Calculated properties

Crystal  Space group  Case  Theory  Cell volume per atom [Å³/atom]  measured
Cu2VS4  P-42m  -  rVV10  21  -
Ru5Ga  Cmmm  -  r²SCAN  14  -
GeSi7  P-4m2  (001)-plane biaxial strain: +4.5%  PBEsol  21  -
Hg5Se2Te3  R3m  -  PBEsol  32  -
YInCu  I4mm  -  LDA  20  -
ZnSnBi2  R3m  -  HSE06  35  -
NbRu5Al4  P4/mmm  -  PBEsol  14  -
Cu3Au-type Ni3Sn  -  (001)-plane biaxial strain: -1.5%  PET-MAD-S 1.6 (machine-learned potential)  12  unstrained Ni3Sn (Pm-3m): volume = 13.03 Å³/atom (diffraction)
Rb2NaGaI4  P2/m  under an applied pressure of 1 GPa  r²SCAN  40  -
In3GaTe4I4  P1  -  HSE06+D3(BJ)  36  -
MgBeGe2P4  I-4  -2.4% biaxial strain in the (001) plane  r²SCANh  19  -
Ba2CuNiO4  C2/m  -2% biaxial strain in the (001) plane  PBEsol  15  -
Cd4HgSe5  I-4  -  PBEsol  28  -
Ta3NbAs4P4  P1  -  r²SCAN  17  -
α-titanium  P63/mmc  -1.6% [1-100] uniaxial strain  PBEsol  17  unstrained Ti (P63/mmc): volume = 17.66 Å³/atom (diffraction)
antiperovskite Mn4N  Pm-3m  -  MS-B86bl  12  volume = 11.57 Å³/atom (diffraction)
NiAu7  Fm-3m  -  MS-B86bl  16  -
Zr2PbO2  I4/mmm  -  optB88-vdW  17  -
Ti5MoCN5  P3m1  -  HSE03  10  -
Ca3AgIn2  P4/mmm  -  LAK  29  -
Ga2Si  C2/m  -  PBEsol  17  -
CdHg3S4  I-42m  -  r²SCAN  26  -
vanadium(IV) selenide (VSe2)  R-3m  -  r²SCAN+D3(BJ)-ATM  21  -
Ga4As3Sb  R3m  -  LDA  24  -